Simulation summary

Formula, Space group, System, Functional, Remark, Maximum zone-center phonon frequency (no LO-TO splitting) [cm^-1], experiment
Mg-Pt-In compound MgPt2In, Pmm2, -, BEEF-vdW, without LO-TO splitting, 229, -
Lu1 N1 O2 Ti1, I212121, on the lattice of LaTiNO2, r²SCAN+D3(BJ), without LO-TO splitting, 791, -
Ta-Mo compound Ta2Mo, Cmcm, -, PBEsol, without LO-TO splitting, 224, -
cesium sodium aluminum fluoride Cs2NaAlF6, Fm-3m, -, r²SCAN, without LO-TO splitting, 531, -
Cd1 In4 S1 Sb4, R3m, -, PBEsol, without LO-TO splitting, 287, -
La1 Rb1 S1 Se1, R3m, -, PET-OMat-S (machine-learned potential), without LO-TO splitting, 209, -
Al1 Ga1 In2 N3 P1, Cm, -, r²SCAN, without LO-TO splitting, 602, -
Ni-Ag-Sn compound Ni5AgSn2, Amm2, -, PBEsol, without LO-TO splitting, 252, -
PdPtAuCu2, Cm, at 2.5 GPa, PET-OMat-S (machine-learned potential), without LO-TO splitting, 203, -
Mg-Ir-Ga compound MgIr2Ga, P4/mmm, +1.5% biaxial strain in the (100) plane, PBEsol, without LO-TO splitting, 359, -
Co1 Hf2 Ir1 Si4 Zr2, C222, on the lattice of Zr2Ta2CoIrSi4, r²SCAN, without LO-TO splitting, 564, -
ordered Sn0.5Ge0.5, P-6m2, -, r²SCAN, without LO-TO splitting, 253, -
stannite CZGeS, I-42m, "+2.4% uniaxial strain along [001], other dimensions held", HISS, without LO-TO splitting, 398, -
scandium digermanide (ScGe2), Cmcm, +1% biaxial strain in the (001) plane, r²SCAN, without LO-TO splitting, 266, -
orthorhombic perovskite MgTiO3, Pnma, -, PBEsol, without LO-TO splitting, 780, "MgTiO3 (R-3): highest zone-centre phonon 714 cm⁻¹ (powder, 293 K, Raman spectroscopy)"
2H-stannic sulfide, P-3m1, +1.5% shear strain between [0001] and [11-20], HSE06+D3, without LO-TO splitting, 354, "unstrained SnS2 (P-3m1): highest zone-centre phonon 339 cm⁻¹ (single crystal, room-temperature far-infrared reflectivity)"